First-principles data

With DFT (r2SCAN), we obtain for Ge2BiSbTe5 in Cm (-1.5% biaxial strain in the (001) plane) a calculated E_g of 0.25 eV. Calculations on W2S3Se in P3m1 with GW (G₀W₀@PBE) yield a calculated E_g of 1.30 eV. Calculations on Sc2GeSiO7 in C2/m (C2/m order with 0% unlike pairs) with DFT (r2SCAN) yield a calculated E_g of 4.95 eV. With PBE+D3(BJ), we obtain for NbYSe4 in P-6m2 (on the lattice of ScNbSe4) a calculated E_g of 0.00 eV. With hybrid DFT (HSE06), we obtain for Pt3TeSe5 in P31m a calculated E_g of 0.00 eV. With DFT-PBE, we obtain for Mo3KS3 in P63/m (-0.5% biaxial strain in the (0001) plane) a calculated E_g of 0.00 eV. With DFT (r2SCAN), we obtain for Al6PAs5 in P3m1 a calculated E_g of 1.74 eV. With hybrid DFT (HSE06), we obtain for Cs4I3Br in Im-3m a calculated E_g of 4.47 eV. Calculations on FeCaF4 in I4/mcm (+2.4% biaxial strain in the (001) plane) with DFT-PBEsol yield a calculated E_g of 0.00 eV. With PBE+SOC, we obtain for a sheet of ReMoS4 (+1% uniaxial strain in its plane, at right angles to a shortest lattice vector, other dimensions held) a calculated E_g of 0.00 eV. Calculations on wurtzite CrSe with hybrid DFT (HSE06) yield a calculated E_g of 0.00 eV. Calculations on LaPbAlTiO6 in F-43m (+3% uniaxial strain along [001]) with HSEsol yield a calculated E_g of 3.67 eV. Calculations on Ru2Br3I3 in Amm2 (+2.4% biaxial strain in the (100) plane, other dimensions held) with rev-vdW-DF2 yield a calculated E_g of 0.00 eV. With GW (G₀W₀@PBE), we obtain for Ga2PAs in P3m1 a calculated E_g of 1.56 eV. As measured, GaP0.5As0.5 (alloy, F-43m) has a band gap of 2.05 eV. Calculations on B1 NaF (+3% shear strain between [001] and [110]) with DFT-PBEsol yield a calculated E_g of 5.86 eV. When unstrained NaF (Fm-3m) is measured, the band gap is 11.5 eV. Calculations on CaTiO3 in R3m with hybrid DFT (HSE06) yield a calculated E_g of 3.86 eV. In the lab, CaTiO3 (perovskite) shows a band gap of 3.5 eV (approximate value).